Calculated properties

- Al(H₂PO₄)₃ (No. 161): r²SCAN+rVV10 bulk modulus 24 GPa
- NiFe₂O₄ (No. 74): r²SCAN+U bulk modulus 189 GPa [experiment: NiFe2O4 (spinel, Fd-3m): bulk modulus 182.3 GPa]
- NbW₃O₈ (No. 44): r²SCAN+U bulk modulus 244 GPa
- Ni₂SnO₄ (No. 227): r2SCAN bulk modulus 187 GPa
- stibnite (Sb₂S₃): r²SCAN+rVV10 bulk modulus 29 GPa [experiment: bulk modulus 26.9 GPa (pressure-volume equation of state)]
- CaPd6TiSe2S6 (R-3): r2SCAN bulk modulus 95 GPa
- Al₂W₃N₆ (No. 63): r2SCAN bulk modulus 228 GPa
- NaHgAs (No. 70): r²SCAN+rVV10 bulk modulus 29 GPa
- Fe5In3O12 (P63/mmc): r²SCAN+U bulk modulus 190 GPa
- Sc₃PdH₄ (No. 123): r2SCAN bulk modulus 107 GPa
- Rb3AgO (P63/mmc): r2SCAN bulk modulus 7 GPa
- MnMoO(PO4) (C2/c): r2SCAN bulk modulus 155 GPa
- In2S (P63/mmc): r²SCAN+rVV10 bulk modulus 31 GPa
- Li(CF₄)₂(PF₆) (No. 2): r²SCAN+rVV10 bulk modulus 12 GPa
- Ca₂Fe₄Si₃As (No. 38): r2SCAN bulk modulus 90 GPa
- AgInS₂ (No. 227): r2SCAN bulk modulus 79 GPa [experiment: AgInS2 (chalcopyrite, I-42d): bulk modulus 54.1 GPa]
- FeRu₂P₃ (No. 62): r2SCAN bulk modulus 191 GPa
- HgReCl₆ (No. 146): r²SCAN+rVV10 bulk modulus 16 GPa
- NaFeSiBO₆ (No. 4): r2SCAN bulk modulus 131 GPa
- V₂P (No. 189): r2SCAN bulk modulus 221 GPa
- MoF₄ (No. 148): r²SCAN+U+rVV10 bulk modulus 28 GPa
- MoSi (P213): r2SCAN bulk modulus 224 GPa
- Cs2AgCu2Fe2TaSe8 (P2): r2SCAN bulk modulus 20 GPa
- Zn₂Fe₃In₆VO₁₈ (No. 189): r²SCAN+U bulk modulus 180 GPa